Computed values

Compound	Space group	Case	Functional	Remark	Highest-frequency Γ mode without LO–TO splitting [cm⁻¹]	lab value
Lu-Ir compound LuIr	P6<sub>3</sub>/mmc	-	PET-OMat-S (machine-learned potential)	without LO-TO splitting	162	-
AgAl<sub>3</sub>As<sub>2</sub>Te<sub>2</sub>	P-4m2	-0.8% biaxial strain in the (100) plane	r2SCAN	without LO-TO splitting	380	-
platinum bismuth telluride PtBiTe	Pmn2<sub>1</sub>	+1.6% uniaxial strain along [001]	PBEsol	without LO-TO splitting	160	-
Nb1 Ru6 Si4 W1	#139	-1% uniaxial strain along [001]	PET-OMAD-S (machine-learned potential)	without LO-TO splitting	412	-
indium aluminum phosphide InAl<sub>5</sub>P<sub>6</sub>	R3	on the lattice of InGa5P6	PET-OMat-S (machine-learned potential)	without LO-TO splitting	432	-
MgP4O8	P-1	-	HSE06	without LO-TO splitting	1133	-
3R β-CuCNS	R3m	-1% uniaxial strain along [11-20]	r2SCAN	without LO-TO splitting	2201	unstrained CuCNS (3-layer polytype, R3m): highest zone-centre phonon = 2173 cm⁻¹ (powder, Raman)
CoAuIn	Imma	-	HSE06	without LO-TO splitting	260	-
Ta-Co-Al compound Ta<sub>2</sub>Co<sub>3</sub>Al	Cmmm	-	r2SCAN	without LO-TO splitting	396	-
Na2Hf2O5	C2/m	+0.75% uniaxial strain along [100]	r2SCAN	without LO-TO splitting	813	-
Zr-Ni-Cu-Al compound ZrNiCuAl	F-43m	+1.5% biaxial strain in the (001) plane, other dimensions held	EAM (force field)	without LO-TO splitting	231	-
TaWSi<sub>2</sub>C<sub>4</sub>	P3m1	-	PBEsol	without LO-TO splitting	814	-
LiZnSbO4	I-4	-	HSE06	without LO-TO splitting	759	-
GeS<sub>2</sub> (germanium disulphide)	Pna2<sub>1</sub>	-	PBEsol	without LO-TO splitting	408	-
WGa2	Cmcm	on the lattice of WAl2	HSE06	without LO-TO splitting	275	-
Mg-Hf-Pt-Pd compound MgHfPtPd	F-43m	-	PBEsol	without LO-TO splitting	272	-
BaCdOTe	P6<sub>3</sub>mc	-	r2SCAN	without LO-TO splitting	496	-
MgCdZn2Se4	P-42m	-	r2SCAN	without LO-TO splitting	298	-
potassium silver platinum fluoride KAgPtF<sub>6</sub>	P312	on the lattice of RbAgPtF6	r2SCAN	without LO-TO splitting	569	-
awaruite (Ni<sub>3</sub>Fe)	-	-3% uniaxial strain along [110], other dimensions held	PBEsol	without LO-TO splitting	321	-
ordered GaP<sub>0.8</sub>Sb<sub>0.2</sub>	R3m	-	PBEsol	without LO-TO splitting	368	-
CoIrGe2	Pmn21	+2% uniaxial strain along [010], other dimensions held	PBEsol	without LO-TO splitting	278	-
Be<sub>2</sub>Mg<sub>2</sub>SeTe<sub>3</sub>	P-4m2	on the lattice of Be2Mg2STe3	HSE06	without LO-TO splitting	507	-
Sn<sub>6</sub>STe<sub>5</sub>	P-3m1	-4.5% biaxial strain in the (10-10) plane	LDA	doubtful: differences from other cells or methods may come from unequal k-meshes, smearings or other settings; without LO-TO splitting	202	-